Calculated properties

r2SCAN run on tetragonal Cu2Ge4MoTi (P4mm, no. 99) finished: mass per unit volume = 7.979 g cm⁻³, mean nearest-neighbour distance = 2.540 Å, a-axis length = 3.640 Å, cell length c = 8.820 Å, mean distance d_avg of the 12 nearest atoms from the Mo site = 2.823 Å
r2SCAN run on rhombohedral HgPb3STe3 (R3m, no. 160) finished: mass per unit volume = 6.307 g cm⁻³, mean nearest-neighbour distance = 2.924 Å, a-axis length = 4.528 Å, cell length c = 55.03 Å, mean distance d_avg of the 4 nearest atoms from the Pb site = 3.084 Å
HSE06 run on monoclinic ordered Na0.5Li1.5BeTeS (Cm, no. 8) finished: mass per unit volume = 3.269 g cm⁻³, mean nearest-neighbour distance = 2.371 Å, a-axis length = 12.55 Å, b-axis length = 5.696 Å, cell length c = 6.179 Å, β (conventional cell) = 118.8 deg
HSE06+D3 run on monoclinic ordered Zr0.5Ti0.5Br4 (P2, no. 3) finished: mass per unit volume = 3.912 g cm⁻³, mean nearest-neighbour distance = 2.473 Å, a-axis length = 6.472 Å, b-axis length = 7.935 Å, cell length c = 6.749 Å, β (conventional cell) = 107.6 deg
r2SCAN run on hexagonal As2BaMg (P-6m2, no. 187) finished: mass per unit volume = 4.589 g cm⁻³, mean nearest-neighbour distance = 2.790 Å, a-axis length = 4.481 Å, cell length c = 6.482 Å, mean distance d_avg of the 6 nearest atoms from the Mg site = 2.876 Å
r2SCAN run on irarsite (IrAsS) (P213) finished: mass per unit volume = 10.13 g cm⁻³, mean nearest-neighbour distance = 2.347 Å, a-axis length = 5.811 Å, mean distance d_avg of the 4 nearest atoms from the As site = 2.409 Å [experiment: IrAsS (pyrite-type derivative): density = 10.23 g/cm³ (298 K, X-ray density)]
r2SCAN run on wurtzite-stannite Ag2S4SiZn finished: mass per unit volume = 4.371 g cm⁻³, mean nearest-neighbour distance = 2.254 Å, a-axis length = 7.321 Å, b-axis length = 7.045 Å, cell length c = 6.444 Å, mean distance d_avg of the 4 nearest atoms from the Ag site = 2.554 Å [experiment: Ag2S4SiZn (monoclinic, Pc): density = 4.366 g/cm³ (calculated from X-ray cell)]
r2SCAN run on orthorhombic AlLu2Si2 (Immm, no. 71) finished: mass per unit volume = 7.621 g cm⁻³, mean nearest-neighbour distance = 2.632 Å, a-axis length = 3.998 Å, b-axis length = 5.624 Å, cell length c = 8.395 Å, mean distance d_avg of the 15 nearest atoms from the Lu site = 3.203 Å [experiment: a = 4.001, b = 5.662, c = 8.416 Å (diffraction, on the paper's own axes)]
r2SCAN run on hexagonal Al2Hf6Ni (P-62m, no. 189) finished: mass per unit volume = 11.22 g cm⁻³, mean nearest-neighbour distance = 2.763 Å, a-axis length = 7.810 Å, cell length c = 3.316 Å, mean distance d_avg of the 9 nearest atoms from the Al site = 2.925 Å
HSE06 run on double perovskite barium lutetium tantalate finished: mass per unit volume = 8.188 g cm⁻³, mean nearest-neighbour distance = 2.206 Å, a-axis length = 8.384 Å, mean distance d_avg of the 6 nearest atoms from the Ta site = 1.990 Å [experiment: a = 8.376 Å (diffraction)]
r2SCAN run on rhombohedral In5N2P2Sb (R3m, no. 160) finished: mass per unit volume = 5.686 g cm⁻³, mean nearest-neighbour distance = 2.356 Å, a-axis length = 3.967 Å, cell length c = 50.52 Å, mean radius of the first coordination shell around the indium site = 2.384 Å
r2SCAN run on hexagonal ordered V2BSn0.5Ge0.5 (P-6m2, no. 187) finished: mass per unit volume = 6.627 g cm⁻³, mean nearest-neighbour distance = 2.254 Å, a-axis length = 3.098 Å, cell length c = 12.56 Å, mean distance d_avg of the 3 nearest atoms from the V site = 2.105 Å